formula	space group	system	theory	remark	result	experimental value
B2 AlNi	No. 221	(110) surface, 4.1-Å-thick slab	PBEsol	doubtful: it includes the strain energy of another functional's geometry	E$_{surf}$ 1.90 J/m^2	-
baddeleyite-type HfO$_2$	-	(010) surface, 10.3-Å-thick slab	HSE06@PBE	-	calculated direct gap E$_g$,dir 3.292 eV	bulk HfO2 (monoclinic, P21/c): smallest direct gap 5.61 eV (powder, 300 K, diffuse reflectance)
epsilon-FeSi-type NiSi	-	(001) surface, 4.5-Å-thick slab	PBEsol	-	density of electronic states g(E) within roughly 0.2 eV on either side of the Fermi level 0.403 states/eV per atom	-
C$_4$Mo$_3$Si$_2$Ta$_3$	No. 164	-	PBEsol	-	density of electronic states g(E) within roughly 0.4 eV on either side of the Fermi level 0.542 states/eV per atom	-
GaSe$_3$Y	No. 156	free-standing 2D crystal, 1-layer	r2SCAN	doubtful	valence band maximum below the vacuum level 6.97 eV	-
Se$_2$Si	No. 15	Fe-for-Si substitution, on 1 of 12 sublattice sites	PBE+D3(BJ)	-	length of lattice vector a 11.13 Å; b-axis lattice constant 5.779 Å; unit cell dimension c 5.829 Å; ⟨d⟩ from the doped site to its 4 NNs 2.337 Å; relative change in mean atomic volume -1.519 %	-
NbO$_4$Y	No. 44	(010) surface, 13.2-Å-thick slab	PBE	-	valence band maximum below the vacuum level 6.61 eV	-
Ruddlesden–Popper O$_7$Sr$_3$Ti$_2$	No. 139	La-for-Sr substitution (12-fold site), on 1 of 12 sublattice sites	PBEsol	-	length of lattice vector a 3.892 Å; unit cell dimension c 20.20 Å; ⟨d⟩ from the doped site to its 12 NNs 2.705 Å; relative change in mean atomic volume 0.119 %	-